First-principles data

When Zr2Ta3C2N3 (I4mm, #107) is calculated with MACE-MPA-0 (machine-learned potential), the B0 is 311 GPa.
When Zr2SbAs3S12 (Pm, #6) is calculated with BLYP, the me* is 0.46 m_e.
When TiTa2Nb2Ru5 (P4/mmm, #123) is calculated with GGA-PBE, the volume is 16 Å³/atom.
Experiment gives GaSb (F-43m) a highest zone-centre phonon of 226 cm⁻¹ (by Raman scattering, on a bulk sample). When zinc-blende GaSb (F-43m) (-1.6% uniaxial strain along [001]) is calculated with LDA (remark: without LO-TO splitting), the maximum zone-center phonon frequency (no LO-TO splitting) is 230 cm-1.
We ran SevenNet-0 (machine-learned potential) on BaSrZrPbO6 (Pmm2, #25) (remark: without LO-TO splitting) and found that its maximum zone-center phonon frequency (no LO-TO splitting) is 707 cm-1.
We ran HSE06@PBE on Sr2ZnWO6 (P21/c) (-2% biaxial strain in the (001) plane) (remark: doubtful: the step to a band edge, which was taken from another method's bands, may not hold here) and found that its computed bandgap energy is 4.9 eV.
We ran PET-OMat-S (machine-learned potential) on Ta2NbMoCo8 (P3m1, #156) (remark: without LO-TO splitting) and found that its maximum zone-center phonon frequency (no LO-TO splitting) is 364 cm-1.
We ran GGA-PBEsol on C5Si7 (P3m1, #156) ([1-100], [0001] shear strain component = +3.6%) and found that its average nearest-neighbor distance is 1.851 Å, its shortest Si nearest-neighbour distance is 1.881 Å and its longest Si–X distance (X = first-shell neighbor) is 1.936 Å.
When Mn2Fe2PtNi3 (Amm2, #38) (+1% axial strain along [100] at fixed cross-section) is calculated with WC, the total magnetic moment per atom is 1.8 Bohr magnetons per atom.
We ran GGA-PBEsol on GeC7 (P-43m, #215) ((001) plane strained biaxially by +0.5%) and found that its volume is 7 Å³/atom.
We ran GGA-PBEsol on ordered Ga0.75Al0.25As (P3m1, #156) and found that its volumetric mass density is 4.887 g/cc, its average nearest-neighbor distance is 2.451 Å, its lattice parameter along the a axis is 3.996 Å, its c is 13.16 Å and its avg. NN distance at the As site (4 neighbors) is 2.454 Å.
When LiAlTi2O6 (Pmm2, #25) is calculated with LAK (remark: doubtful: the cells may differ in a second way, such as a distortion that only some of them made, so their differences needn't come from the stated change), the me* is 2.04 m_e.
When ordered NiZn0.5Hg0.5Sb2 (P-3m1, #164) is calculated with r²SCAN, the DOS within ~0.4 eV of EF is 0.364 states/eV per atom.
We ran GGA-PBEsol on Li2BiNbO6 (P4/m, #83) and found that its formation enthalpy is -1.8 eV atom⁻¹.
We ran GGA-PBE on simple cubic germanium (Pm-3m, #221) (remark: doubtful) and found that its ⟨vF⟩ is 13.94 10⁵ m/s.
When Ge3Si2C (P3m1, #156) ((11-20) plane strained biaxially by -1%) is calculated with RPBE, the DOS within ~0.2 eV of EF is 0.068 states/eV per atom.
We ran PET-OMat-S+D3(BJ) (machine-learned potential) on BiSbSeTe2 (R3m, #160) and found that its B0 is 43 GPa.
We ran B3LYP on Cd2Zn3SeTe4 (R3m) (at 1 GPa) and found that its computed bandgap energy is 1.7 eV.
When Cr2Ti2O7 (C2/m, #12) is calculated with r²SCAN, the total magnetic moment per atom is 0.0 Bohr magnetons per atom.
When ordered Hf0.5Ti1.5CN (Pmm2, #25) (-1.5% [010] uniaxial strain) is calculated with GGA-PBEsol, the volume is 10 Å³/atom.
We ran r²SCAN on FePdNi (Imm2) (-3% uniaxial strain along [010]) and found that its total magnetic moment per atom is 1.4 Bohr magnetons per atom.
We ran PET-MAD-S 1.6+D3(BJ) (machine-learned potential) on Li4AgF5 (C2/m, #12) ((001) plane strained biaxially by +0.75%) and found that its volume is 10 Å³/atom.
When barium aluminum tantalate (Fm-3m, #225) is calculated with HSEsol, the computed minimum vertical band gap is 5.043 eV.
When unstrained CdS (P63mc) is measured, the static permittivity is 8.9 (300 K). When wurtzite cadmium(II) sulfide ((0001) plane strained biaxially by +1%) is calculated with GGA-PBEsol (remark: doubtful), the static dielectric constant is 10.